{"compound": "intermetallic HfPd4Zn", "space_group": "F-43m", "method": "PET-OMat-S (machine-learned potential)", "lowest Γ-point phonon frequency excluding acoustic modes (imaginary reported as negative) [cm-1]": -86.95}
{"compound": "montroydite (HgO)", "system": "-2.4% isotropic strain within the (010) plane", "method": "rev-vdW-DF2", "conduction-band effective mass [m₀]": 0.77}
{"compound": "scheelite-type KTcO4", "system": "-0.8% isotropic strain within the (001) plane", "method": "PBEsol", "cell parameter a [Å]": 5.609, "lattice parameter c [Å]": 12.68, "crystal density [g cm⁻³]": 3.346, "average nearest-neighbor distance [Å]": 1.890, "shortest center-to-vertex distance in the O coordination polyhedron [Å]": 1.712, "distance from O to its farthest first-shell neighbor [Å]": 1.712, "lab value": "unstrained KTcO4 (scheelite, I41/a): a = 5.63, c = 12.867 Å"}
{"compound": "Pt2Ni3B2 (platinum nickel boride)", "space_group": "C2/m", "system": "at 4.5 GPa", "method": "OFR2", "volume [Å³ per atom]": 10.2}
{"compound": "K2NiF4-type Ba2SnO4", "system": "shear strain of +4.5% between the [110] and [001] directions", "method": "rigid-ion Morse (force field)", "ΔE vs. the undeformed cell [meV atom⁻¹]": 3.190, "shear stress component [GPa]": 1.403}
{"compound": "Al1 N1 Nd2 O3", "space_group": "I4mm", "method": "BEEF-vdW", "largest local spin magnetic moment μ_spin [μB]": 2.905}
{"compound": "NbRuSi (niobium ruthenium silicide)", "space_group": "P-62m", "method": "LDA", "density of states within about 0.2 eV of the Fermi energy [states/eV per atom]": 0.737}
{"compound": "C6 Co1 Cs2 N6 Na1", "space_group": "Fm-3m", "system": "under biaxial strain of +3.6% in the (001) plane, other dimensions fixed", "method": "PBEsol", "ΔE vs. the undeformed cell [meV atom⁻¹]": 7.522, "⟨σ∥⟩ (tension positive) [GPa]": 1.586}
{"compound": "intermetallic Ta3Cu4", "space_group": "I4/mmm", "method": "MACE-MPA-0 (machine-learned potential)", "C44 [GPa]": 76.93, "ν (Hill average)": 0.367, "longitudinal wave speed cL in a polycrystal [km/s]": 4.174, "polycrystalline transverse sound velocity [km/s]": 1.915, "Debye temperature ΘD from the average sound velocity [K]": 262.2}
{"compound": "YLuCl2Br4", "space_group": "C2", "system": "+1.5% biaxial strain in the (001) plane", "method": "r2SCAN+D3(BJ)", "ΔE vs. the undeformed cell [meV atom⁻¹]": 1.580, "⟨σ∥⟩ (tension positive) [GPa]": 0.597}
{"compound": "As1 Ca1 Cu1 F1", "space_group": "P4/nmm", "method": "PET-MAD-S 1.6 (machine-learned potential)", "volume [Å³ per atom]": 16.4}
{"compound": "Ag2 Si1 Te4 Zn1", "space_group": "I-4", "method": "PET-OMat-S (machine-learned potential)", "volume [Å³ per atom]": 30.7}
{"compound": "tetragonal scheelite BiVO4", "method": "r2SCAN", "remark": "doubtful: two programs disagree under PBEsol", "589 nm extinction coefficient": 0.000}
{"compound": "SiGe4", "space_group": "R-3m", "method": "HSE06", "theoretical minimum direct band gap [eV]": 0.982, "lab value": "Si0.2Ge0.8 (hexagonal (lonsdaleite, 2H) random alloy, P63/mmc): band gap = 0.57 eV (nanostructure, 4 K, photoluminescence)"}
{"compound": "HfZrW2Si2", "space_group": "Amm2", "method": "r2SCAN", "E_form [eV/atom]": -0.10}
{"compound": "intermetallic Hf4TiMo", "space_group": "Amm2", "system": "at 4 GPa", "method": "r2SCAN", "theoretical energy band gap [eV]": 0.00}
{"compound": "ordered Ta0.8Nb0.2W", "space_group": "P4/mmm", "method": "vdW-DF", "density of states within about 0.2 eV of the Fermi energy [states/eV per atom]": 0.688}
{"compound": "intermetallic Fe5Ni6Sn", "space_group": "C2/m", "method": "PBEsol", "volume [Å³ per atom]": 11.4}
{"compound": "MgMn2NbO6 (magnesium manganese niobium oxide)", "space_group": "P1", "method": "r2SCAN", "bulk modulus K [GPa]": 157}
{"compound": "CsLaCdSe3 (cesium lanthanum cadmium selenide)", "space_group": "Cmcm", "method": "PBEsol", "volume [Å³ per atom]": 32.9}
{"compound": "intermetallic InTaNi2", "space_group": "P4/mmm", "method": "PBEsol", "E_form [eV/atom]": -0.19}
{"compound": "C4H8N2S2", "space_group": "C2/c", "system": "at 6 GPa", "method": "HSE06+D3", "remark": "doubtful", "harmonic average of the effective mass of holes over crystal directions [m₀]": 2.429}
{"compound": "MnFe5CoGe", "space_group": "P2/m", "system": "+1% biaxial strain in the (100) plane", "method": "SevenNet-0 (machine-learned potential)", "volume [Å³ per atom]": 11.8}
{"compound": "Ag3AuHg2O8 (silver gold mercury oxide)", "space_group": "P-1", "system": "+2% axial strain along [100] at fixed cross-section", "method": "PBEsol", "ΔE vs. the undeformed cell [meV atom⁻¹]": 2.003, "stress along the uniaxial loading direction (positive for tension) [GPa]": 2.925}